First-principles data

formula	symmetry	system	theory	remark	result	lab value
SiGa	#119	-	DFT (PBEsol)	doubtful	a 4.958 Å; ⟨d_NN⟩ 2.569 Å	-
InGaPAs	#8	-	r2SCAN meta-GGA	-	a 13.55 Å; cell length b 4.079 Å; c 11.60 Å; volumetric mass density 4.993 g/cm³; ⟨d_NN⟩ 2.438 Å; β angle of the conventional unit cell 115.3 deg	-
RuCoNiSi6	#107	-	DFT (PBEsol)	-	a 3.790 Å; c 16.74 Å; volumetric mass density 5.347 g/cm³; ⟨d_NN⟩ 2.322 Å	-
Pb6SSe2Te3	C2	+2.4% biaxial strain in the (100) plane	DFT (PBE)	-	a 7.663 Å; cell length b 13.93 Å; c 7.984 Å; volumetric mass density 7.535 g/cm³; ⟨d_NN⟩ 3.012 Å; shortest Pb–neighbor distance in the first coordination shell 2.852 Å	-
YBaCuFeO5	#99	-	DFT (PBE)	-	a 3.894 Å; c 7.815 Å; volumetric mass density 5.963 g/cm³; ⟨d_NN⟩ 2.083 Å; shortest Ba–neighbor distance in the first coordination shell 2.790 Å; first-shell Ba bond distance (max.) 2.958 Å	a = 3.867, c = 7.656 Å
WMoS4	#160	(0001) biaxial strain, ε = +2.25%	PBE+D3(BJ)	-	a 3.225 Å; c 35.67 Å; volumetric mass density 6.325 g/cm³; ⟨d_NN⟩ 2.419 Å; shortest S–neighbor distance in the first coordination shell 2.415 Å; first-shell S bond distance (max.) 2.422 Å	-
Ga3AsSb2	#119	-	DFT (PBEsol)	-	a 4.218 Å; c 17.88 Å; volumetric mass density 5.510 g/cm³; ⟨d_NN⟩ 2.564 Å	-
AgCuIn	#107	uniaxial strain ∥ [001]: +0.5%	r2SCAN meta-GGA	-	a 3.272 Å; c 9.459 Å; volumetric mass density 9.389 g/cm³; ⟨d_NN⟩ 2.730 Å; shortest In–neighbor distance in the first coordination shell 2.772 Å; first-shell In bond distance (max.) 3.272 Å	-
β-trisilicon tetranitride	-	uniaxial strain ∥ [0001]: +2%	DFT (PBEsol)	-	a 7.598 Å; c 2.969 Å; volumetric mass density 3.138 g/cm³; ⟨d_NN⟩ 1.737 Å; shortest N–neighbor distance in the first coordination shell 1.734 Å; first-shell N bond distance (max.) 1.755 Å	unstrained Si3N4 (β, P63/m): a = 7.608, c = 2.911 Å, density = 3.1 g/cm³ (ceramic, hot-pressed)
EuBe2Si2O7	Pmn21	-	PBE+U	-	a 11.70 Å; cell length b 4.891 Å; c 4.666 Å	-
zirconium titanate	#166	pressurized to 3 GPa	DFT (PBEsol)	-	a 3.501 Å; c 16.73 Å; volumetric mass density 5.699 g/cm³; ⟨d_NN⟩ 2.079 Å; shortest Zr–neighbor distance in the first coordination shell 2.158 Å; first-shell Zr bond distance (max.) 2.178 Å	ZrTiO4 (orthorhombic, Pbcn) at ambient pressure: density = 5.15 g/cm³ (theoretical density from unit cell)
Cd3Se2Te	#36	uniaxial strain ∥ [100]: -1.2%	DFT (PBEsol)	-	a 13.03 Å; cell length b 7.648 Å; c 7.203 Å; volumetric mass density 5.764 g/cm³; ⟨d_NN⟩ 2.660 Å; shortest Te–neighbor distance in the first coordination shell 2.796 Å	-
Ag3CuIn8	#21	uniaxial strain ∥ [100]: -0.8%	r2SCAN meta-GGA	-	a 5.540 Å; cell length b 9.558 Å; c 9.811 Å; volumetric mass density 8.347 g/cm³; ⟨d_NN⟩ 2.854 Å; shortest Cu–neighbor distance in the first coordination shell 2.770 Å	-
W3MoTe8	#187	-	rVV10	-	a 3.597 Å; c 28.50 Å; volumetric mass density 8.673 g/cm³; ⟨d_NN⟩ 2.768 Å	-
WMoO6	#11	(001) biaxial strain, ε = +2%	rVV10	-	a 3.952 Å; cell length b 3.820 Å; c 13.80 Å; volumetric mass density 5.991 g/cm³; ⟨d_NN⟩ 1.795 Å; shortest Mo–neighbor distance in the first coordination shell 1.693 Å	-
MoReS4	P-6m2	-	rev-vdW-DF2	-	a 3.168 Å; c 12.16 Å; volumetric mass density 6.444 g/cm³; ⟨d_NN⟩ 2.408 Å	-
FeCoB2	#31	(001) biaxial strain, ε = +0.75%	DFT (PBE)	-	a 3.013 Å; cell length b 5.357 Å; c 3.935 Å; volumetric mass density 7.132 g/cm³; ⟨d_NN⟩ 1.961 Å; shortest B–neighbor distance in the first coordination shell 1.816 Å	-
Ca7Mn4Ga13	Pm	-	DFT (PBE)	-	a 10.78 Å; cell length b 4.408 Å; c 10.84 Å; β angle of the conventional unit cell 92.20 deg	-
Cu2GaAlTe4	I-4	+0.5% biaxial strain in the (001) plane	DFT (PBEsol)	-	a 6.025 Å; c 11.89 Å; volumetric mass density 5.650 g/cm³; ⟨d_NN⟩ 2.574 Å; shortest Te–neighbor distance in the first coordination shell 2.550 Å; first-shell Te bond distance (max.) 2.647 Å	-
titanium orthosilicate	#164	pressurized to 2 GPa	r2SCAN meta-GGA	-	a 5.387 Å; c 9.473 Å; volumetric mass density 1.952 g/cm³; ⟨d_NN⟩ 1.678 Å; shortest Ti–neighbor distance in the first coordination shell 1.762 Å; first-shell Ti bond distance (max.) 1.813 Å	-
Nb2CN	R-3m	-0.5% biaxial strain in the (10-10) plane	DFT (PBEsol)	-	a 3.130 Å; c 15.27 Å; volumetric mass density 8.182 g/cm³; ⟨d_NN⟩ 2.181 Å; shortest C–neighbor distance in the first coordination shell 2.157 Å; first-shell C bond distance (max.) 2.162 Å	-
NiAuSn8	#21	(001) biaxial strain, ε = +2%	DFT (PBEsol)	-	a 6.528 Å; cell length b 11.66 Å; c 6.338 Å; volumetric mass density 8.301 g/cm³; ⟨d_NN⟩ 2.727 Å; shortest Au–neighbor distance in the first coordination shell 2.865 Å	-
Mo6Co7 mu phase	-	(0001) biaxial strain, ε = +0.8%	DFT (PBEsol)	-	a 4.725 Å; c 25.00 Å; volumetric mass density 10.18 g/cm³; ⟨d_NN⟩ 2.452 Å; shortest Mo–neighbor distance in the first coordination shell 2.479 Å; first-shell Mo bond distance (max.) 3.005 Å	unstrained Mo6Co7 (μ, R-3m): a = 4.762, c = 25.61 Å
Er2Ta3Mn2Co12	#166	-	DFT (PBE)	-	a 8.555 Å; c 12.60 Å	-
Sr2CoVO6	#123	pressurized to 4 GPa	DFT (PBEsol)	-	a 3.782 Å; c 7.466 Å; volumetric mass density 5.926 g/cm³; ⟨d_NN⟩ 2.013 Å; shortest V–neighbor distance in the first coordination shell 1.826 Å; first-shell V bond distance (max.) 1.891 Å	-
La2YLuO6	P3m1	-1.5% biaxial strain in the (0001) plane	DFT (PBEsol)	-	a 3.698 Å; c 11.97 Å; volumetric mass density 7.469 g/cm³; ⟨d_NN⟩ 2.275 Å; shortest Lu–neighbor distance in the first coordination shell 2.139 Å; first-shell Lu bond distance (max.) 2.173 Å	-
TaPtS4	#10	pressurized to 1.5 GPa	r2SCAN+D3(BJ)	-	a 5.505 Å; cell length b 3.493 Å; c 5.972 Å; volumetric mass density 7.292 g/cm³; ⟨d_NN⟩ 2.416 Å; shortest Pt–neighbor distance in the first coordination shell 2.412 Å	-
InAlPAs	#156	uniaxial strain ∥ [11-20]: +1.5%	DFT (PBE)	-	a 4.108 Å; c 6.791 Å; volumetric mass density 4.104 g/cm³; ⟨d_NN⟩ 2.499 Å; shortest Al–neighbor distance in the first coordination shell 2.467 Å; first-shell Al bond distance (max.) 2.486 Å	-
Li2MgNi	#215	-	DFT (PBE)	-	a 6.196 Å	-
AlBNAs	P-6m2	+0.5% biaxial strain in the (0001) plane	PBE+D3(BJ)	-	a 3.273 Å; c 6.606 Å; volumetric mass density 3.434 g/cm³; ⟨d_NN⟩ 1.890 Å; shortest Al–neighbor distance in the first coordination shell 1.890 Å; first-shell Al bond distance (max.) 1.890 Å	-
beta-lithium orthophosphate	-	(100) biaxial strain, ε = -1.5%	DFT (PBE)	-	a 6.222 Å; cell length b 5.196 Å; c 4.824 Å; volumetric mass density 2.466 g/cm³; ⟨d_NN⟩ 1.698 Å; shortest P–neighbor distance in the first coordination shell 1.556 Å	Li3PO4 (Pmn21): a = 6.115, b = 5.239, c = 4.855 Å (diffraction, on the paper's own axes); unstrained Li3PO4 (lithiophosphate, Pmn21): density = 2.46 g/cm³ (measured specific gravity)
β′-AgZn	-	-	DFT (PBEsol)	-	a 3.120 Å; volumetric mass density 9.472 g/cm³; ⟨d_NN⟩ 2.702 Å	a = 3.16 Å (β', CsCl type, 298 K)